DFT results

[LDA] VGaF₆ in R3̄, +2.25% biaxial strain in the (0001) plane (remark: doubtful: it relaxed to a cell whose proportions differ from the given one's by over 8%): cell volume per atom = 11.0 Å3/atom
[PBEsol] In2GaPBi2 in P3m1: cell volume per atom = 31.5 Å3/atom
[TM] TiTa₄ in R3̄m: cell volume per atom = 17.7 Å3/atom
[r2SCAN] TiNiAl₂ in Cmcm: cell volume per atom = 14.3 Å3/atom
[r2SCAN+D3(BJ)] indium digermanate in P2₁/c: cell volume per atom = 12.7 Å3/atom; vs observed: In2Ge2O7 (C2/m): volume 12.73 Å³/atom (300 K, diffraction)
[PET-MAD-S 1.6 (machine-learned potential)] schiavinatoite (BNbO₄): cell volume per atom = 8.9 Å3/atom; vs observed: volume 8.81 Å³/atom (diffraction)
[r2SCAN] Ca₃SiO in Imma, -2.4% uniaxial strain along [010]: cell volume per atom = 20.4 Å3/atom; vs observed: unstrained Ca3SiO (Pnma): volume 20.98 Å³/atom (diffraction)
[HISS] Rb₃K₃TeS₂Se₃ in R3: cell volume per atom = 37.2 Å3/atom
[optB88-vdW] Lu₂Y₂GaN₅ in R3̄m (remark: doubtful: the cell isn't fully relaxed): cell volume per atom = 13.2 Å3/atom
[r2SCAN] NbRhCo₄ in F4̄3m (remark: doubtful): cell volume per atom = 12.4 Å3/atom
[HISS] Pb₂MgSnSe₄ in P2/m, +1.5% uniaxial strain along [010]: cell volume per atom = 26.7 Å3/atom
[r2SCAN+SOC] Mg₃ZnSe₂Te₂ in R3m: cell volume per atom = 28.7 Å3/atom
[MS2] ScMnRhPt in F-43m: cell volume per atom = 15.6 Å3/atom
[HSE06] Cs₂KMoF₆ in Fm3̄m: cell volume per atom = 20.0 Å3/atom
[LDA] Ti₃InC in Cmmm: cell volume per atom = 14.9 Å3/atom
[PBEsol] Mg5SSe4 in I4/mmm, -0.75% biaxial strain in the (001) plane: cell volume per atom = 19.4 Å3/atom
[MACE-MPA-0+D3(BJ) (machine-learned potential)] ZrTiPt2Si2 in P-4m2, -0.8% biaxial strain in the (100) plane: cell volume per atom = 17.5 Å3/atom
[PBEsol+U] Hg2Zn3S2Te3 in Imm2: cell volume per atom = 26.2 Å3/atom
[optB88-vdW] Nb₆PtAg in Pm3̄: cell volume per atom = 17.8 Å3/atom
[PBEsol] In₅Sb₃Te₃ in Pmm2: cell volume per atom = 35.5 Å3/atom
[HSE06+D3] Ca₂In₂Se₅ in P3̄m1: cell volume per atom = 28.7 Å3/atom
[optB88-vdW] NbWNiAl3 in R3m: cell volume per atom = 14.6 Å3/atom
[r2SCANh+SOC] CsSnFBr₂ in P2₁/m: cell volume per atom = 31.8 Å3/atom
[PBEsol] Cs2LiTlCl6 in Fm-3m: cell volume per atom = 27.4 Å3/atom